Calculated properties

Mg$_8$Al in C2/m, (30-1)-oriented surface by r2SCAN+rVV10 → vacuum work function 3.67 eV
La$_7$LuInAl$_7$O$_{24}$ in P1 by r²SCAN → net magnetic moment μ 0.00 μ_B/atom
Hf7IrO16 in P1 by r²SCAN → D$_{calc}$ 10.47 g/cm3, formation energy with respect to competing phases 91 meV/atom, cohesive energy (E$_{coh}$) 7.40 eV/atom
C6H4O4N2 in P-1 by r2SCAN+rVV10 → K$_0$ 25 GPa
BiSbTeSe$_2$ in R3m by HSE06 → calculated direct gap E$_g$^dir 0.39 eV, calculated fundamental gap including spin–orbit effects 0.13 eV; vs measured: BiSbTeSe2 (phase not stated): band gap = 0.3 eV (single crystal, approximate, bulk gap of topological insulator); BiSbTeSe2 (tetradymite solid solution, R-3m): band gap = 0.3 eV (77 K, scanning tunneling spectroscopy)
Ba16Mn7VO32 in Cm by r2SCANh → atomic volume 14.7 Å^3/atom
YMgAl in P-62m by r²SCAN → atomic volume 23.7 Å^3/atom
K3SbSeS3 in R3c by the study of doping limits (r2SCAN, against HSE06's band edges) → n-type doping limit (E$_{CBM}$ − E$_F$) 0.588 eV
TaAlGe in Fdd2, (111)-oriented surface by r²SCAN → surface energy per unit area 1.84 J m-2
ordered In$_{1.5}$Al$_{0.5}$O$_3$ in R-3 by derived from a search for surface states (r2SCAN) (remark: may differ on a face or cut of like energy) → surface-to-bulk band gap ratio (semilocal DFT) 47 %
GaGeO$_3$ in P-31m, V$_\text{O}^{0}$ by r²SCAN → vacancy-induced change in total magnetic moment 0.00 μ_B
MgCrVO$_4$ in Imma by r2SCAN+U → maximum magnetic moment on an individual atom 2.44 μ_B, μ$_{0M}$ 0.16 T, energetic preference for ferromagnetism over the lowest-lying alternative ordering -33 meV per magnetic atom